Calculated properties

Calculations on delafossite copper indium oxide (space group R-3m) with optB86b-vdW yield an electron effective mass of 0.49 electron masses.
Calculations on SrCaFeN2 (space group C2/m) (-2.25% uniaxial deformation along [100], cell otherwise fixed) with PBEsol yield a calculated band gap of 0.3 eV.
With r²SCAN, we obtain for Ba2TaO4 (space group I4/mmm) a calculated band gap of 0.0 eV.
With PET-OMAD-S+D3(BJ) (machine-learned potential), we obtain for RbKTiCl6 (space group I-4) (in the RbKZrCl6 lattice) a shear modulus (Hill average) of 6.82 GPa, a Young's modulus (Hill average) of 16.86 GPa, an elastic constant C11 of 26.47 GPa, an elastic constant C12 of 3.09 GPa, an elastic constant C13 of 6.70 GPa and an elastic constant C33 of 13.07 GPa.
Calculations on palmierite-type strontium orthovanadate with PBEsol yield a shear modulus (Hill average) of 36.65 GPa, a Young's modulus (Hill average) of 96.78 GPa, an elastic constant C11 of 122.5 GPa, an elastic constant C12 of 52.96 GPa and an elastic constant C13 of 69.71 GPa.
Calculations on YPt3B2 (space group P6/mmm) with HSE06 yield a lowest optical phonon at the zone centre (negative if imaginary) of -87.23 cm⁻¹.
Calculations on Cu4As6N12O (space group I-43m) (under 12 GPa pressure) with MS1 yield a largest spin moment on one atom of 0.597 μB.
With HSE06, we obtain for Mg2RuFeO6 (space group R3) (R3 order with 23% unlike pairs) (remark: doubtful: the run may have ended in a false, metastable or unconverged electronic or spin state) a magnetic moment of 0.4 μB per atom.
Calculations on ErSnO (space group P4/nmm) with MACE-MPA-0 (machine-learned potential) yield a formation energy of -2.3 eV per atom.
With PBEsol, we obtain for FeNiTi2O6 (space group R3) a magnetic moment of 0.6 μB per atom.
Calculations on Hf2ZrN2 (space group R3m) with HSE06 yield a calculated band gap of 0.0 eV.
With PBEsol, we obtain for Cs4AuH3 (space group Fmmm) (Fmmm order) an energy relative to the Pmmm order of 0.003 meV/atom.
With r2SCAN+D3(BJ)-ATM, we obtain for C15H10O2 (space group P-1) (at 2 GPa) a volume of 8 Å³ per atom. Experimentally, C15H10O2 (P-1) at ambient pressure has a volume of 9.78 Å³/atom (296 K, diffraction).
Calculations on Cu4P2O9 (space group Pnma) (in the Ni4P2O9 lattice) with PBEsol+U yield a magnetic moment of 0.3 μB per atom.
Calculations on Fe7Ni (space group Pmmm) (under biaxial strain of -2.25% in the (001) plane) with PBEsol yield a volume of 11 Å³ per atom.
With PBEsol+DMFT, we obtain for CrCo3 (space group Pm-3m) a largest lasting moment of a d shell in the paramagnet of 0.566 μB, a largest instantaneous moment of a d shell of 2.109 μB and a mass enhancement of the quasiparticles of 1.575.